DFT results

orthorhombic TiF2Br2 (Cmmm, no. 65) (biaxial ε∥ = +0.8%, (010) plane) was studied in PBE+D3(BJ), where its volume equals 24.9 A^3/atom. Within MACE-MPA-0 (machine-learned potential), monoclinic YLa5O9 (Cm, no. 8) is found to have a volume of 16.1 A^3/atom. rhombohedral Al5P2As3 (R3m, no. 160) was studied in GFN1-xTB (tight binding), where its elastic tensor component C44 equals 27.45 GPa, its VRH Poisson's ratio equals 0.297, its HV (empirical estimate) equals 4.829 GPa, its longitudinal sound velocity vl (polycrystalline) equals 5.834 km s⁻¹, its polycrystalline transverse sound velocity equals 3.133 km s⁻¹ and its Debye characteristic temperature from elastic data equals 374.6 K. monoclinic Cd2SSe (Cm, no. 8) (Cm atomic arrangement with 50% mixed pairs) was studied in HSE06@PBE, where its calculated band gap equals 1.56 eV. monoclinic NbYO4 (P2/c, no. 13) was studied in GW (G₀W₀@PBE), where its calculated minimum vertical band gap equals 5.440 eV. Experimentally, NbYO4 (C2/c) has an optical gap of 4.4 eV (at an unstated temperature, from Tauc plots of transmittance, on a single crystal). monoclinic Zn2AsBr (P2, no. 3) (biaxial ε∥ = +0.8%, (001) plane) was studied in PBE+D3(BJ), where its calculated band gap equals 0.48 eV. Within PBE, a freestanding sheet of In2Sb4Te9 is found to have an electron affinity (EA) of 4.69 eV. trigonal WVSSe3 (P3m1, no. 156) was studied in LDA (remark: doubtful: it includes the strain energy of another functional's geometry), where its ΔEf equals -0.74 eV atom⁻¹.